We ran BLYP on Hf₃ZrN₄ [Pmmm] and found that its V/N is 12.2 Å^3/atom.
When delafossite LuAgO₂ [R-3m] is calculated with r²SCAN, the V/N is 15.6 Å^3/atom.
We ran r²SCAN on Hg5STe4 [R3m] and found that its V/N is 33.5 Å^3/atom.
When Ti₅VCN₅ [P3m1] is calculated with vdW-DF2, the V/N is 10.1 Å^3/atom.
When V₅Mo [P2/m] is calculated with GGA-PBEsol (remark: doubtful: it relaxed to a cell whose proportions differ from the given one's by over 8%), the V/N is 13.3 Å^3/atom.
We ran r²SCAN on BaPtAl6 [P4/mmm] and found that its V/N is 20.7 Å^3/atom.
When hafnium orthosilicate [F-43m] is calculated with HSE, the V/N is 22.8 Å^3/atom. In experiments on HfSiO4 (I41/amd), the volume is 10.73 Å³/atom (diffraction).
We ran LDA on Ga₃AlP₃As [Amm2] and found that its V/N is 20.3 Å^3/atom.
When In₂GaNSb₂ [P3m1] (+3% biaxial strain parallel to (11-20)) is calculated with r2SCAN+SOC, the V/N is 26.9 Å^3/atom.
When MgInAlTe₄ [I-4] (uniaxial strain ∥ [100]: -2%) is calculated with PET-OMat-S (machine-learned potential), the V/N is 34.7 Å^3/atom.
We ran optB88-vdW on Ni₂PdS₄ [Cmmm] and found that its V/N is 16.0 Å^3/atom.
When Mn2CoSn [F-43m] (-2% biaxial strain in the (111) plane) is calculated with MACE-MPA-0 (machine-learned potential), the V/N is 13.4 Å^3/atom.